First-principles data

GeBi₂Sb₂Te₇ (P3m1, #156) by LDA → volume 30 Å³/atom
wurtzite indium monophosphide (P6₃mc, #186) by rSCAN → volume 26 Å³/atom; vs observed: InP (F-43m): volume 25.03 Å³/atom (diffraction)
PbMgSSe (R3m, #160), (112̄0) biaxial strain, ε = -1.6% by LDA → volume 22 Å³/atom
GaCuAsBr (I2₁2₁2₁, #24) by PBE → volume 25 Å³/atom
Sc2V2PtCu (P4/mmm), at 12 GPa by PET-OMAD-S (machine-learned potential) (remark: doubtful: it relaxed to a cell whose proportions differ from the given one's by over 8%) → volume 15 Å³/atom
Ga₃AlO₆ (gallium aluminum oxide) (R3, #146), (0001) biaxial strain, ε = +1% by PBE → volume 10 Å³/atom
Sn₂Si₃CGe₄ (Imm2, #44), (001) biaxial strain, ε = +1% by r²SCAN → volume 22 Å³/atom
In₄GaAl₃N₈ (indium gallium aluminum nitride) (Cm, #8), (001) biaxial strain, ε = +1% by PBE → volume 14 Å³/atom